CNNb₂ (P-6m2), chlorine atom occupying a carbon lattice site, 1/12 substitution by LDA -> DOS within ~0.4 eV of EF 0.428 states/eV per atom
CaF2-type cobalt disilicide(111) slab, 15.3 Å thick film by PBEsol -> WF 5.13 eV; vs expt.: CoSi2 (Fm-3m): work function = 4.4 eV (approximate mid-value of reported values)
Cs2PtI6 (Fm-3m) by PET-MAD-S 1.6 (machine-learned potential) -> formation energy per atom -1.14 eV/atom
SnGeSe2 (R3m), (11-20) surface, 4.1 Å film by optB88-vdW -> calculated Eg^dir 1.448 eV
C₆Si₅Ta (P3m1) by PBE -> cell parameter a 3.135 Å, c-axis length 15.71 Å
Hf₃SSe₅ (Cm), neutral selenium vacancy (site 2 of 5), 27-atom host supercell, chemical potentials taken from the elemental phases by optB88-vdW (remark: doubtful: it includes the strain energy of another functional's geometry) -> formation energy 3.62 eV
Si₄TaTi (F222), zirconium atom occupying a titanium lattice site, 1/6 substitution by PBE -> cell parameter a 4.844 Å, length of lattice vector b 8.372 Å, c-axis length 8.651 Å, mean distance between the dopant and its 14 nearest neighbours 2.898 Å, change in cell volume per atom 1.306 %
Heusler Fe₂SnTi by PBEsol -> cell parameter a 5.968 Å, calculated density 8.696 g/cm3, average nearest-neighbor distance 2.584 Å, separation of the closest pair of atoms 2.584 Å; vs expt.: a = 6.065 Å (L2_1 full Heusler, 300 K, synchrotron powder XRD)
rock-salt lanthanum monoselenide, neutral lanthanum vacancy, supercell size: 32 atoms by r2SCAN -> DOS within ~0.4 eV of EF 0.534 states/eV per atom
arsenic telluride (C2/m), freestanding sheet, layer count 1 by PET-OMat-S+D3(BJ) (machine-learned potential) -> cleavage energy Ecl 0.55 J/m²
RuO2 (P42/mnm), neutral O vacancy, 24-atom cell by r2SCAN -> DOS within ~0.4 eV of EF 0.613 states/eV per atom
AlAsPY (Pmm2), tellurium atom occupying a phosphorus lattice site, 1/8 substitution by r2SCAN+SOC (remark: doubtful: it includes the strain energy of another functional's geometry) -> substitutional energy 0.37 eV
GeO₄Sn(001) slab (I4₁/a), 5.5 Å thick film by PBE -> E_vac − E_VBM 7.73 eV
zinc-blende AlAs (F-43m), neutral As vacancy, 32-atom cell by revPBE+D3(BJ) -> net spin magnetic moment per cell 0.992 μ_B, largest local magnetic moment (spin contribution) 0.045 μ_B
Co₂Ge₃PdPtSi (Pm) by PBE -> DOS within ~0.4 eV of EF 0.358 states/eV per atom, formation energy referenced to the Pm phases of PtPdCo₂Si₄ and PtPdCo₂Ge₄ 8.092 meV/atom
GeSiTi₂(100) slab (Pmn2₁), 9.2 Å thick film by LDA (VWN) -> DOS within ~0.2 eV of EF 0.621 states/eV per atom
AlAs₂Ga₂Sb (Imm2) by LDA -> calculated widest DOS gap near the Fermi level EF 0.485 eV, calculated HOMO-LUMO energy gap ΔEHL 0.485 eV
Cr₂SbTe(11-20) slab (P-6m2), 4.0 Å thick film by LDA -> WF 4.65 eV
B₂Te₅ (I4/m) by PBE -> V/N 28.0 Å³ per atom
CGeSi6 (P3m1), (11-20) surface, 5.5 Å film by PBE -> WF 4.98 eV
Mo₃SSe₅ (Cm) by GFN1-xTB (tight binding) (remark: doubtful: it relaxed to a cell whose proportions differ from the given one's by over 8%) -> calculated energy gap 1.02 eV
ZnGaAlO4 (Imma), In substituting for Zn, 1 in 4 by AM05 (remark: doubtful) -> net spin magnetic moment per cell 0.126 μ_B, largest local magnetic moment (spin contribution) 0.036 μ_B
GaBP2 (Pmc21) by PBEsol -> cell parameter a 3.453 Å, length of lattice vector b 6.156 Å, c-axis length 5.798 Å, calculated density 3.839 g/cm3, average nearest-neighbor distance 2.070 Å, average distance from B to its 4 nearest neighbors 2.014 Å
Ga₃InS₄ (P3m1), bromine atom occupying a sulfur lattice site (site 3 of 4), 1/16 substitution by HSE06 -> calculated widest DOS gap near the Fermi level EF 1.242 eV, calculated HOMO-LUMO energy gap ΔEHL 0.000 eV
In₃PSb₂ (P3m1), lead atom occupying an indium lattice site (next to 4 Sb), 1/12 substitution by PBE+D3(BJ) (remark: doubtful: it includes the strain energy of another functional's geometry) -> substitutional energy 0.89 eV
AlGaP₂ (Pmn2₁), neutral aluminum vacancy, 32-atom host supercell, chemical potentials taken from the elemental phases by PBE -> formation energy 4.96 eV
platinum disulfide (P-3m1) by PBE+D3(BJ) -> V/N 17.3 Å³ per atom; vs expt.: volume = 18.26 Å³/atom (diffraction)
Ge₆S₃Se₂Te (P3m1), aluminum atom occupying a germanium lattice site (site 6 of 6), 16.7% Al substitution by PBEsol -> cell parameter a 3.809 Å, c-axis length 19.87 Å, mean distance between the dopant and its 6 nearest neighbours 2.688 Å, change in cell volume per atom -1.426 %
chalcopyrite copper indium diselenide(110) slab, 6.2 Å thick film by PET-OMat-S (machine-learned potential) -> surface energy σ 0.31 J/m²
PbPd₂Y₂(100) slab (P4/mbm), 11.6 Å thick film by optB88-vdW (remark: doubtful: it includes the strain energy of another functional's geometry) -> surface energy σ 1.30 J/m²
GaInSe₂ (P-3m1), freestanding sheet, N = 2 layers by PBE+D3(BJ) -> calculated Eg^dir 1.180 eV
Pt2GeSi (Pmn21), (100) surface, 5.5 Å film by PBEsol -> average nearest-neighbor distance 2.405 Å, distance between the top and bottom atomic planes of the slab 3.827 Å, separation of the closest pair of atoms 2.363 Å